DFT results

| compound | space group | case | method | remark | result | experimental value |
|---|---|---|---|---|---|---|
| orthorhombic AlY₂Si | Amm2, orthorhombic | - | GGA-PBEsol | - | wavenumber of the lowest-lying optical phonon at the Brillouin zone centre (negative if imaginary) 133.3 cm-1 | - |
| Sn3Pb3Se5Te | P3m1 | - | GGA-PBEsol | - | average volume per atom 27.9 Å3/atom | - |
| trigonal Au₃NiKC₆N₆ | P312, trigonal | - | BEEF-vdW | - | E_form 0.12 eV atom⁻¹ | - |
| tetragonal In₁₂NiCo | I4/mmm, tetragonal | -1.5% equibiaxial strain in (110) | r²SCAN | - | unit-cell parameter a 6.336 angstrom; c 15.89 angstrom; crystallographic density Dx 7.787 g/cm³; average nearest-neighbour interatomic distance 2.821 angstrom; shortest In nearest-neighbour distance 2.664 angstrom; distance from indium to the furthest atom in its first coordination sphere 3.379 angstrom | - |
| D019 SnTi₃ | - | +2% equibiaxial strain in (0001) | r²SCAN | - | ε⊥ (normal to the (0001) plane) -1.260 % | - |
| Lu2CoCuO6 | R-3 | - | HSE | doubtful: it includes the strain energy of another functional's geometry | E_form -2.21 eV atom⁻¹ | - |
| triclinic CdZn₃Pt₄Hf₄ | P1̄, triclinic | -1.2% equibiaxial strain in (010) | r²SCAN | - | distance from zinc to the furthest atom in its first coordination sphere 3.250 angstrom; ε⊥ (normal to the (010) plane) 1.104 % | - |
| cubic AuScSr₂O₆ | Fm3̄m, cubic | P = 9 GPa | SevenNet-l3i5 (machine-learned potential) | - | average volume per atom 12.7 Å3/atom | - |
| SnSi2O6 | C222 | +1.2% biaxial strain in the (001) plane | HSE06@PBE | - | calculated smallest valence-to-conduction band gap at the same k-point 5.216 eV | - |
| Ni4Al | I4/m | - | GGA-PBEsol | - | DOS within ~0.2 eV of EF 1.377 states/eV per atom | - |
| Hf4CoGa | P4/mcc | - | SevenNet-0 (machine-learned potential) | - | wavenumber of the lowest-lying optical phonon at the Brillouin zone centre (negative if imaginary) 61.03 cm-1 | - |
| rhombohedral IrLu₃O₆ | R3̄, rhombohedral | using the Sc₃IrO₆ cell parameters | LAK | - | calculated band gap Eg 2.97 eV | - |
| orthorhombic Ni₂Pt₂CoFe₃ | Pmmm, orthorhombic | - | r²SCAN | - | total magnetic moment per atom 1.62 μB/atom | - |
| low cristobalite (silicon(IV) oxide) | - | - | GGA-PBEsol | - | calculated smallest valence-to-conduction band gap at the same k-point 5.516 eV | SiO2 (P42/mnm): optical gap 8.75 eV (single crystal, 290 K, optical absorption threshold) |
| monoclinic BiKBaTe₃ | P2₁/m, monoclinic | - | GGA-PBEsol | - | hole eff. mass (directional harmonic avg.) 0.951 m_0 | - |
| monoclinic Ni₄Pt₃ | C2/m, monoclinic | - | LDA | - | DOS within ~0.2 eV of EF 1.703 states/eV per atom; spin polarisation in the vicinity of the Fermi level -47.66 %; largest on-site spin moment 0.628 μB | - |
| InAlPSb | P21/m | +1% biaxial strain in the (001) plane | HSE12s | - | average volume per atom 23.0 Å3/atom | - |
| tetragonal AuNi₆Ir | P4/mmm, tetragonal | - | GGA-PBEsol | - | total magnetic moment per atom 0.34 μB/atom | - |
| monoclinic MnFe₂ | C2/m, monoclinic | -1.5% uniaxial strain parallel to [010] | GGA-PBEsol | - | distance from manganese to the furthest atom in its first coordination sphere 2.462 angstrom; strain averaged over the two transverse directions 0.541 % | - |
| hexagonal Co₁₃Ti₃ | P6̄m2, hexagonal | P = 8 GPa | MEAM (force field) | - | average volume per atom 11.1 Å3/atom | - |
| tetragonal Al₄Co₃Ir | P4/mmm, tetragonal | - | r²SCAN | - | single-crystal elastic constant C33 372.8 GPa; single-crystal elastic constant C44 153.5 GPa; Poisson's ratio (Hill) 0.239; speed of sound (longitudinal, polycrystalline) 6.823 km s⁻¹; vt (polycrystal) 3.996 km s⁻¹; θD^el 578.7 K | - |
| C5H4N2O3S2 | P-1 | at 2 GPa | MACE-MPA-0+D3(BJ) (machine-learned potential) | doubtful: it relaxed to a cell whose proportions differ from the given one's by over 8% | average volume per atom 10.6 Å3/atom | C5H4N2O3S2 (P-1) at ambient pressure: volume 11.38 Å³/atom (293 K, diffraction) |
| tetragonal Ga₅IrTi | P4/mmm, tetragonal | - | LDA | - | DOS within ~0.2 eV of EF 0.481 states/eV per atom | - |
| orthorhombic TlMoO₄ | Cmmm, orthorhombic | - | MS2 | doubtful: it includes the strain energy of another functional's geometry | E_form -1.43 eV atom⁻¹ | - |